First-principles data

We ran PBE+D3(BJ) on GaSe (space group No. 187) and found that its arithmetic mean of the Voigt and Reuss shear moduli is 19.47 GPa, its Hill Young's modulus E_H is 48.27 GPa, its second-order elastic constant C11 is 92.43 GPa, its second-order elastic constant C12 is 25.01 GPa and its second-order elastic constant C13 is 11.32 GPa. Experiment gives it a C11 of 105 GPa (Brillouin scattering by Chiang et al.), a C12 of 29 GPa (295 K, ultrasound) and a C13 of 12 GPa (295 K, ultrasound). We ran PBE0@PBE on GeSiO4 (space group Cmmm) (+1.5% uniaxial strain along [100], other dimensions held) and found that its calculated bandgap energy is 5.64 eV. When NbP (space group No. 109) is calculated with DFT-PBEsol, the volume is 15.5 Å³/atom. When SbGa3Al2N6 (space group Cm) is calculated with HSE06@PBE, the calculated smallest direct gap is 1.198 eV. When a sheet of InSbSe2Te (on the lattice of BiSbSe2Te) is calculated with DFT-HSE06, the calculated bandgap energy is 1.15 eV. We ran DFT-PBEsol on ordered Hf0.5Ti0.5NbO4 (space group No. 6) and found that its DOS within ~0.4 eV of E_F is 0.456 states/eV per atom. We ran SevenNet-0 (machine-learned potential) on Ge2Si9C (space group No. 156) (+0.8% biaxial strain in the (0001) plane) and found that its volume is 19.5 Å³/atom. When Nb3Si (space group No. 82) (-2.25% biaxial strain in the (001) plane) is calculated with DFT-PBE, the volume is 16.7 Å³/atom. In experiments on unstrained Nb3Si (Pm-3m), the volume is 18.79 Å³/atom (diffraction). We ran DFT-PBE on ZrSi6C4Ge3 (space group No. 160) and found that its volume is 14.9 Å³/atom. We ran DFT (LDA) on B2 MgPd and found that its DOS within ~0.2 eV of E_F is 0.422 states/eV per atom, its isotropically averaged Drude plasma energy is 7.649 eV and its mean ρ_0 × λ over crystal directions is 7.941 10⁻¹⁶ Ω m². We ran r2SCAN+rVV10 on Lu2AsN2 (space group No. 139) (at 2 GPa) and found that its volume is 16.0 Å³/atom. We ran DFT-PBE on Zr2Ti3N5 (space group R-3m) (-1% biaxial strain in the (0001) plane) and found that its DOS within ~0.2 eV of E_F is 0.407 states/eV per atom, its E_strain is 3.120 meV atom⁻¹ and its ⟨σ_∥⟩ (tension positive) is -4.539 GPa. We ran PET-OMAD-S (machine-learned potential) on GeSi2N4 (space group Pm) and found that its volume is 11.1 Å³/atom. We ran PET-MAD-S 1.6 (machine-learned potential) on Na2InScF6 (space group No. 225) (remark: without LO-TO splitting) and found that its maximum zone-center phonon frequency (no LO-TO splitting) is 514 cm^-1. We ran PET-OMat-S (machine-learned potential) on CaMgCo2Al8 (space group No. 65) (+1% biaxial strain in the (001) plane) and found that its E_strain is 0.861 meV atom⁻¹ and its ⟨σ_∥⟩ (tension positive) is 0.773 GPa. We ran PBEsol+D3(BJ) on InGa2Sb3 (space group No. 44) and found that its enthalpy of formation is -0.04 eV per atom. We ran DFT-PBEsol on CuNi3 (space group No. 139) (at 6 GPa) and found that its a-axis lattice constant is 3.466 Å, its cell parameter along the c axis is 6.897 Å, its calculated density is 9.605 g/cc, its average nearest-neighbour interatomic distance is 2.445 Å and its average nearest-neighbor distance at the 12-coordinate Cu site is 2.447 Å. We ran PET-MAD-S 1.6 (machine-learned potential) on SrMg (space group No. 221) (at 1 GPa) and found that its volume is 35.5 Å³/atom. We ran DFT-PBE on tetragonal BaTiO3 (-4.5% uniaxial strain along [001], other dimensions held) (remark: doubtful) and found that its harmonic mean of the directional hole effective masses is 1.162 m₀. When YNbPtZn (space group Pm) is calculated with DFT-PBE, the enthalpy of formation is -0.37 eV per atom. When Pb2WTeO8 (space group No. 82) (on the lattice of Ba2WTeO8) is calculated with DFT-PBEsol, the conduction-band effective mass is 1.34 m₀. We ran DFT-r2SCAN on Ga3BAs3Sb (space group No. 8) and found that its enthalpy of formation is -0.13 eV per atom. When ordered Na0.5Li0.5O (space group No. 194) is calculated with DFT-r2SCAN, the volume is 10.3 Å³/atom. When HfTaSi4 (space group No. 22) is calculated with PET-OMat-S (machine-learned potential), the volume is 15.4 Å³/atom. We ran GFN1-xTB (tight binding) on Ti2CN (space group No. 156) (+1.2% uniaxial strain along [0001]) and found that its volume is 9.6 Å³/atom. We ran DFT-PBE on marcasite-type RuSb2 (+1.5% biaxial strain in the (100) plane) and found that its E_strain is 6.089 meV atom⁻¹ and its ⟨σ_∥⟩ (tension positive) is 2.853 GPa. When Bi3TeSe2 (space group No. 164) (-1.5% biaxial strain in the (0001) plane) is calculated with PBE+D3(BJ), the perpendicular strain ε_⊥ along the (0001) normal is 1.760 %. When NiCuAl2 (space group No. 123) (+3% biaxial strain in the (001) plane) is calculated with DFT-PBE, the volume is 12.9 Å³/atom. When zinc-blende Si0.5Ge0.5 is calculated with MS2, the harmonic mean of the directional hole effective masses is 0.190 m₀. When ordered Hg0.5Zn0.5S (space group No. 186) is calculated with DFT (LDA), the arithmetic mean of the Voigt and Reuss shear moduli is 23.67 GPa, the Hill Young's modulus E_H is 64.07 GPa, the second-order elastic constant C11 is 98.90 GPa, the second-order elastic constant C12 is 56.67 GPa and the second-order elastic constant C13 is 53.94 GPa. We ran DFT-PBE on wurtzite InAs (space group P63mc) and found that its lowest ω_opt(Γ) (< 0 if imaginary) is 39.75 cm^-1. When Sn2GeSiO8 (space group Pm) (+1.5% biaxial strain in the (001) plane, other dimensions held) is calculated with rigid-ion Morse (force field), the E_strain is 7.662 meV atom⁻¹ and the ⟨σ_∥⟩ (tension positive) is 7.618 GPa.